Computed values

Formula; Symmetry; System; Method; Remark; Result; expt.
wurtzite BP; -; -; HSEsol; -; "calculated widest band gap in the vicinity of the Fermi level 1.648 eV; calculated occupied-unoccupied gap 1.648 eV"; BP (F-43m): band gap = 2.0 eV (300 K)
GaAlB2N4; Amm2, No. 38; -; PBE; -; ΔE_f -0.66 eV atom⁻¹; -
AlInPSb(11-20); R3m, No. 160; 8.5 Å film; r2SCAN; -; "avg. NN distance r_NN 2.467 Å; extent of the slab's atomic coordinates along the surface normal 7.222 Å; shortest interatomic contact 2.308 Å"; -
Bi2Sb2SeTe5; -; atomically thin sheet; PBE; doubtful; ionization potential 5.12 eV; -
ZnHg2S2Se; P3m1, No. 156; Br_S (next to 4 Hg), 25% Br; PBE; -; calculated occupied-unoccupied gap 0.000 eV; -
wurtzite InAs; P63mc, No. 186; -; PBE+D3(BJ); doubtful: it includes the strain energy of another functional's geometry; ΔE_f -0.16 eV atom⁻¹; InAs (F-43m): formation enthalpy = -58.6 kJ/mol (298 K)
HfCl4; P2/c; -; LDA; -; ΔE_f -2.04 eV atom⁻¹; formation enthalpy = -237 kcal/mol (298 K)
AlN; -; (11-20)-oriented film, about 8 Å thick, with In for the outermost Al; PBE0@PBE; -; ionization potential 6.01 eV; -
Ge3Si; P-6m2, No. 187; Al_Si, 1 in 8; r2SCAN; -; "lattice parameter a 3.962 Å; lattice constant c 13.04 Å; average distance from the impurity site to the 4 nearest atoms 2.437 Å; lattice volume change on a per-atom basis 0.698 %"; -
InBNSb; P3m1; (11-20) surface, 5.4 Å film; PBEsol; -; density of electronic states g(E) within roughly 0.2 eV on either side of the Fermi level 0.218 states/eV per atom; -
FeMnB2; -; (100)-oriented film, about 7 Å thick (on the ordered crystal's own axes), with Os for the outermost Fe; PBE; -; calculated band gap E_g 0.00 eV; -
ZrGeSi4O12; C222; -; WC; doubtful: it includes the strain energy of another functional's geometry; E_mix (ref. ZrSi2O6 and GeSi2O6, both C222) 8.552 meV atom⁻¹; -
In2TeS(100); Pmn21, No. 31; 8.5 Å film; PBE; -; CBM depth below vacuum 4.14 eV; -
rock-salt HfN; Fm-3m; Nb substituting for Hf, 1 in 27; PBEsol; -; density of electronic states g(E) within roughly 0.4 eV on either side of the Fermi level 0.293 states/eV per atom; -
BaTeO4; I41/a, No. 88; -; TPSS; -; calculated band gap E_g 2.84 eV; -
AlB2-type ScB2(11-20); -; 10.9 Å film; PBE; -; work function φ 3.69 eV; work function = 5 eV (single crystal, (11-20) face, synchrotron X-ray photoemission)
Ge2SiC(11-20); R3m, No. 160; 5.3 Å film; rSCAN; doubtful: it includes the strain energy of another functional's geometry; surface energy σ 0.90 J/m^2; -
IrNbTa2; Fm-3m, No. 225; -; PBEsol; -; volume per atom 16.4 A^3/atom; -
Ge3SiO8; C2; neutral Ge vacancy (site 2 of 2), 24-atom cell, from the pure elements; r2SCAN; -; defect formation energy 11.96 eV; -
CuCo(11-20); P-6m2, No. 187; 8.6 Å film; RPBE; -; "density of electronic states g(E) within roughly 0.2 eV on either side of the Fermi level 1.000 states/eV per atom; largest local spin magnetic moment μ_spin 1.823 μB"; -
Al2CS(11-20); R3m, No. 160; 13.8 Å film; PBE; -; ionization potential 4.74 eV; -
NaKI2(11-20); R-3m, No. 166; 7.1 Å film; PBE+D4; -; CBM depth below vacuum 2.04 eV; -
CoCrS2Br2; Pmm2; -; LDA; -; largest local spin magnetic moment μ_spin 2.744 μB; -
Cd2SSe(110); P4/mmm, No. 123; 8.3 Å film; LDA; -; surface energy σ 0.45 J/m^2; -
CSi7; P3m1, No. 156; -; PBEsol; -; "lattice parameter a 3.638 Å; lattice constant c 12.22 Å; D_calc 2.473 g/cc; avg. NN distance r_NN 2.181 Å; shortest interatomic contact 1.925 Å"; -
TlMo3Se3; P63/m, No. 176; In_Tl, 1 in 4; r2SCAN; doubtful: it includes the strain energy of another functional's geometry; substitution energy E_sub 0.48 eV; -
Ga2Al7P3As6; Cm, No. 8; -; PBEsol; -; ΔE_f -0.44 eV atom⁻¹; -
NiAs2; Fm-3m; (111) surface, 10.2 Å film; PBE; -; "avg. NN distance r_NN 2.511 Å; extent of the slab's atomic coordinates along the surface normal 8.253 Å; shortest interatomic contact 2.495 Å"; -
monoclinic BiSbO4; -; Sb_Bi[0], 36-atom cell, from the pure elements; PBE; -; defect formation energy -0.04 eV; -
AlLuO3; R3c, No. 161; -; MACE-MPA-0 (machine-learned potential); -; volume per atom 10.2 A^3/atom; -
Li2Ag5; C2/m; -; PET-OMAD-S (machine-learned potential); -; ΔE_f -0.09 eV atom⁻¹; -
Ba2SrPt3Sb3; R32; -; PBE; -; volume per atom 30.1 A^3/atom; -